Simulation summary

W3MoO12 (P4), niobium substitutional on tungsten (NbW) (site 3 of 3), 1/6 substitution by GGA-PBE → unit cell dimension a 5.370 Å, unit-cell parameter c 8.076 Å, average distance from the impurity site to the 5 nearest atoms 1.934 Å, change in cell volume per atom 2.638 %
Hf2WTiO8 (Cmmm) by DFT-LDA → unit cell dimension a 6.637 Å, unit-cell edge length b 6.729 Å, unit-cell parameter c 6.131 Å
NaLiAg2Cl4 (Pmm2), Ca substituting for Li, 1 in 4 by GGA-PBEsol → unit cell dimension a 3.889 Å, unit-cell edge length b 5.392 Å, unit-cell parameter c 7.864 Å, average distance from the impurity site to the 6 nearest atoms 2.727 Å, change in cell volume per atom 3.750 %
Na2PtH4 (I4/mmm) by GGA-PBE → unit cell dimension a 5.270 Å, unit-cell parameter c 6.726 Å, ρ 4.358 g cm⁻³, average nearest-neighbor distance 1.902 Å, average distance from Na to its 8 nearest neighbors 2.518 Å [measured: a = 5.274, c = 6.788 Å (powder diffraction)]
Al4SbAs3 (P-43m), selenium substitutional on antimony (SeSb), 1/4 substitution by r²SCAN → unit cell dimension a 5.769 Å, average distance from the impurity site to the 4 nearest atoms 2.564 Å, change in cell volume per atom -1.810 %
Mg3CdZn2O6 (P3m1) by GGA-PBE → unit cell dimension a 3.343 Å, unit-cell parameter c 16.12 Å
Sc2Ni2In (P4/mbm) by GGA-PBEsol → unit cell dimension a 7.087 Å, unit-cell parameter c 3.286 Å, ρ 6.482 g cm⁻³, average nearest-neighbor distance 2.605 Å, smallest interatomic separation 2.471 Å [measured: a = 7.168, c = 3.332 Å (X-ray powder diffraction)]
TiMoSi4 (P2/c) by GGA-PBEsol → unit cell dimension a 5.904 Å, unit-cell edge length b 4.656 Å, unit-cell parameter c 5.919 Å, ρ 5.234 g cm⁻³, average nearest-neighbor distance 2.504 Å, β (conventional cell) 92.75 degrees